Calculated properties

- YLu3Zr2P6 (space group Amm2), +1.5% biaxial strain in the (010) plane, other dimensions held: HSE06 density of electronic states g(E) within roughly 0.4 eV on either side of the Fermi level 0.224 states/eV per atom, E_strained − E_unstrained 8.022 meV per atom, average in-plane stress (tensile positive) 4.072 GPa
- Ti2SnSSe5 (space group P3m1), using the Hf2SnSSe5 cell parameters: rVV10 (remark: without LO-TO splitting) top zone-centre optical mode 269 cm⁻¹
- TiRhAs (space group F-43m): MS2 directionally averaged hole effective mass (harmonic mean) 0.580 m_0
- FrYSe2 (space group R-3m): MS0 formation energy per atom -1.87 eV per atom
- ordered Mg0.5Cd0.5S0.5Se0.5 (space group P3m1), (0001) in-plane biaxial strain of -1.5%: PBEsol+D3 E_strained − E_unstrained 2.895 meV per atom, average in-plane stress (tensile positive) -1.269 GPa
- CaSrBiAsO6 (space group R3): PET-MAD-S 1.6 (machine-learned potential) bulk modulus B0 135 GPa
- SnGe4O9 (space group C2): HSE06 computed lowest direct bandgap 4.790 eV, directionally averaged hole effective mass (harmonic mean) 2.833 m_0
- ordered CdS0.5Se0.25Te0.25 (space group I-4): PBEsol Debye temperature ΘD from the average sound velocity 190.6 K
- FeNi5 (space group P-6m2): PBEsol+DMFT computed energy band gap 0.00 eV
- Mg2SiO4 (space group I-42d), 1.5 GPa: PBEsol atomic volume 10.8 Å³/atom [measured: Mg2SiO4 (Pnma) at ambient pressure: volume 10.34 Å³/atom (296 K, diffraction)]
- PtPd3 (space group P-6m2), using the PtAu3 cell parameters: PBEsol ρ0λ within the basal plane 4.178 10⁻¹⁶ Ω m², bulk resistivity × MFP, c direction 7.929 10⁻¹⁶ Ω m²
- SrCoS2O8 (space group C2/m), using the BaCoS2O8 cell parameters: HISS net magnetic moment μ 0.25 μB/atom
- Co2Ni2Ga3Hg (space group Fmmm): rev-vdW-DF2 (remark: doubtful: it includes the strain energy of another functional's geometry) E_mix (ref. CoNiGa2 and CoNiHg2, both P4/mmm) 66.54 meV per atom
- InGeS3 (space group C2/m), (001) in-plane biaxial strain of -1%: r2SCAN+D3(BJ) lowest optical phonon frequency at Γ (imaginary shown as negative) 33.02 cm⁻¹
- Hf2GeS4Se2 (space group Cm), under uniaxial strain of -1.5% in the [010] direction: r2SCAN+D3(BJ) average transverse strain 0.323 %
- Ti3Mo2Pt (space group P4/mmm): r2SCAN atomic volume 15.7 Å³/atom
- Co2IrZn (space group P4/mmm): SevenNet-0 (machine-learned potential) (remark: without LO-TO splitting) top zone-centre optical mode 218 cm⁻¹
- K2YBiS4 (space group P2/m), under uniaxial strain of +2.25% in the [100] direction: GW (G0W0@r2SCAN) computed lowest direct bandgap 3.437 eV
- Ac4N2SeO2 (space group C2/m): MACE-MPA-0 (machine-learned potential) atomic volume 26.2 Å³/atom
- ordered Hg0.5Zn0.5S0.5Te0.5 (space group I2_12_12_1): r2SCAN cell length a 5.927 angstrom, unit-cell parameter b 5.988 angstrom, unit-cell parameter c 12.13 angstrom, ρ 6.568 g/cc, ⟨dNN⟩ 2.495 angstrom, minimum distance from S to its nearest neighbors 2.347 angstrom
- CdIr2Sn2 (space group P-3m1), (0001) in-plane biaxial strain of +2%: HSE06 (remark: without LO-TO splitting) top zone-centre optical mode 208 cm⁻¹
- Cs2TeCl4I2 (space group I4/mmm): DD-RSH-CAM computed lowest direct bandgap 3.399 eV
- La2PdAl6 (space group P-3m1): r2SCAN phonon-limited basal-plane resistivity at 300 K 67.21 micro-ohm cm, 300 K lattice-scattering resistivity along c 89.89 micro-ohm cm, total EPC strength λ 0.651, electron mean free path at 300 K 3.086 nm
- BaLa2O4 (space group Cmcm): PBEsol (remark: without LO-TO splitting) top zone-centre optical mode 509 cm⁻¹
- ordered Cs0.25Rb0.25K0.5Cl (space group P2/m): HSE06 computed energy band gap 6.18 eV
- Ba2IrZnO6 (space group Fm-3m): PBEsol+SOC (remark: not the ground state) net magnetic moment μ 0.17 μB/atom
- Sr2NH (space group R3m): HSE06 ρ 3.941 g/cc, ⟨dNN⟩ 2.638 angstrom, cell length a 3.751 angstrom, unit-cell parameter c 19.73 angstrom, mean Sr-site bond distance (CN = 6) 2.728 angstrom
- WCoIr (space group Imm2): HSE06 (remark: doubtful: it relaxed to a cell whose proportions differ from the given one's by over 8%) formation energy per atom -0.13 eV per atom
- ordered Ge0.5Si1.5C3 (space group Cm): r2SCAN minimum distance from Si to its nearest neighbors 1.829 angstrom, longest Si–neighbour distance in the first coordination sphere 1.942 angstrom
- Ba2As (space group I4/mmm): r2SCAN+SOC computed energy band gap 0.00 eV
- CaAuSb (space group P6_3mc), under uniaxial strain of +1.2% in the [1-100] direction: PBEsol atomic volume 23.8 Å³/atom [measured: unstrained CaAuSb (P63/mmc): volume 23.85 Å³/atom (diffraction)]
- BePbPAs (space group I2_12_12_1): LDA density of electronic states g(E) within roughly 0.2 eV on either side of the Fermi level 0.042 states/eV per atom